{"compound": "CuSe2O5", "space_group": "P-1", "method": "r²SCAN+rVV10", "largest spin moment on one atom [μB]": 0.620, "observed": "CuSe2O5 (monoclinic, C2/c): ordered moment = 0.52 μB (single crystal, for Cu, 6 K, single-crystal neutron diffraction)"}
{"compound": "Al3PAs2", "space_group": "#44", "system": "V_As^{0}, 30-atom supercell", "method": "DFT-PBEsol", "largest spin moment on one atom [μB]": 0.050}
{"compound": "MnSiN2", "space_group": "#33", "method": "DFT-PBEsol", "largest spin moment on one atom [μB]": 3.469}
{"compound": "Sn3Si3N8", "space_group": "#174", "system": "In_Si, 1/6 substitution", "method": "DFT-r2SCAN", "largest spin moment on one atom [μB]": 0.180}